First-principles data

Task: estimate the DFT-r2SCAN result for potassium niobate in P6_3/mmc, No. 194.
Answer: energy of formation -2.67 eV per atom
Experiment gives KNbO3 (orthorhombic perovskite, Amm2) a formation enthalpy of -1336 kJ/mol (powder, 298 K, oxide melt solution calorimetry with thermochemical cycle).

Q: What does DFT-r2SCAN give for Th9B2C4 in P2/m, No. 10?
A: The energy of formation is -0.34 eV per atom.

Task: estimate the r2SCAN+rVV10 result for Tl2HgO2 in C2/m, No. 12.
Answer: energy of formation -0.60 eV per atom

Task: estimate the DFT-r2SCAN result for Pb2TeO5 in C2/c, No. 15.
Answer: energy of formation -1.25 eV per atom

Q: What does DFT-PBE give for LaCo3NiB4 in P2, No. 3?
A: The energy of formation is -0.42 eV per atom.

Q: What does DFT-HSE06 give for Na2CdO2 in Pna21?
A: The energy of formation is -1.16 eV per atom.

Task: estimate the DFT-r2SCAN result for cubic iron germanide.
Answer: energy of formation 0.11 eV per atom

Q: What does DFT-PBE give for TbNiSi2 in Cmcm, No. 63?
A: The energy of formation is -0.84 eV per atom.